DFT results

With TM, we obtain for WTaMoRu$_5$ [Cm] a theoretical VBM–CBM gap of 0.00 eV. Calculations on Ca$_3$Al$_3$Sn$_2$VO$_{14}$ [P321] with mBJ yield a theoretical VBM–CBM gap of 2.85 eV. With HSE06, we obtain for InAl$_2$GaP$_3$As [Pm] a theoretical VBM–CBM gap of 2.13 eV. Calculations on PbHg3S2Se2 [Fmm2] with HSE06 yield a theoretical VBM–CBM gap of 1.44 eV. Calculations on BaRh3Pb2 [P6/mmm] with HSE12+SOC yield a theoretical VBM–CBM gap of 0.00 eV. With r2SCAN, we obtain for BaPd2S4 [P21/m] (+1.6% biaxial strain in the (001) plane) a theoretical VBM–CBM gap of 1.12 eV. With Hartree-Fock, we obtain for potassium hydrogen fluoride [P6$_3$/mmc] (constrained to the TlHF$_2$ lattice) a theoretical VBM–CBM gap of 16.07 eV. With DD-r2SCANH, we obtain for Fr3KBr4 [Cmmm] (+1.5% uniaxial strain along [010]) a theoretical VBM–CBM gap of 6.67 eV. With LAK, we obtain for WSiO$_4$ [Pmmm] (ordered, space group Pmm2, 50% unlike pairs) (remark: doubtful: a label or description may not fit the structure that was computed) a theoretical VBM–CBM gap of 0.00 eV. Calculations on YBiO$_4$ [I4$_1$/amd] (-2.4% equibiaxial strain in (001), other strain components zero) with HSE06 yield a theoretical VBM–CBM gap of 2.51 eV. With HISS, we obtain for MgHf$_2$C [R3m] a theoretical VBM–CBM gap of 0.00 eV. Calculations on Cu3N [Pm-3m] with HSE06 yield a theoretical VBM–CBM gap of 0.97 eV. Measurements on it find a band gap of 1.75 eV. Calculations on Pd$_{12}$AuSn$_3$ [P4/mmm] with AM05 yield a theoretical VBM–CBM gap of 0.00 eV. Calculations on Zn$_2$SO$_4$ [P2/c] with LDA+U yield a theoretical VBM–CBM gap of 2.64 eV. With rVV10, we obtain for LiH4PCO3 [P21/c] (-1.2% uniaxial strain along [010]) a theoretical VBM–CBM gap of 5.45 eV. With LDA, we obtain for BaLaTi$_2$O$_5$ [P4/mmm] a theoretical VBM–CBM gap of 0.00 eV. With AM05, we obtain for Ti$_4$CrNi$_3$ [P4/mmm] a theoretical VBM–CBM gap of 0.00 eV. With evGW0@r2SCAN, we obtain for Cs$_2$NaLi$_2$Br$_5$ [P1] (+3% strain along [100], no Poisson relaxation) a theoretical VBM–CBM gap of 7.08 eV. Calculations on LaNiO$_3$ [P4/mbm] with WC yield a theoretical VBM–CBM gap of 0.00 eV. As measured, LaNiO3 (R-3c) has a band gap of 0 eV (a metal, no gap). Calculations on Hf2TiN [Cmmm] (on the lattice of Hf2ZrN) with PBEsol yield a theoretical VBM–CBM gap of 0.00 eV. Calculations on Zr$_2$GaB [R-3m] (biaxially strained by +0.5% in the (11-20) plane) with HSE06 yield a theoretical VBM–CBM gap of 0.00 eV. With TPSS, we obtain for ε-Fe2N-type tungsten semicarbide a theoretical VBM–CBM gap of 0.00 eV. Measurements on W2C (hexagonal) find a band gap of 0 eV (a metal, no gap). Calculations on B20 cobalt monosilicide (+1% uniaxial strain parallel to [111]) with MS2 yield a theoretical VBM–CBM gap of 0.00 eV. With r2SCAN-L, we obtain for A15 Nb$_3$Au a theoretical VBM–CBM gap of 0.00 eV. Experiment gives it a band gap of 0 eV (A15, a metal, no gap). Calculations on Ba$_2$Ti$_{13}$O$_{22}$ [Cmce] with N12-SX yield a theoretical VBM–CBM gap of 0.00 eV. With LDA, we obtain for Si3Ta2C2N3 [R3m] (at 16 GPa) a theoretical VBM–CBM gap of 0.00 eV. Calculations on CoRuAl$_6$ [R3m] with PBEsol yield a theoretical VBM–CBM gap of 0.00 eV. With HSE06+D3(BJ), we obtain for elemental selenium [C222$_1$] a theoretical VBM–CBM gap of 1.62 eV. Experimentally, Se (hexagonal, P3121) has a band gap of 1.74 eV (300 K). With HSE06, we obtain for InS [I4/mmm] a theoretical VBM–CBM gap of 0.71 eV. Experimentally, InS (orthorhombic, Pnnm) has a band gap of 1.9 eV. With HSE06, we obtain for barium indium oxide [C2/m] a theoretical VBM–CBM gap of 3.16 eV. In the lab, Ba2In2O5 (Ima2) shows an optical gap of 2.94 eV (at an unstated temperature, by diffuse reflectance spectroscopy, on a polycrystal). Calculations on Pd$_2$InTe [P-6m2] with HSE06 yield a theoretical VBM–CBM gap of 0.00 eV. With LDA, we obtain for C$_5$H$_4$O$_3$ [P2$_1$/c] (at 6 GPa) a theoretical VBM–CBM gap of 3.18 eV.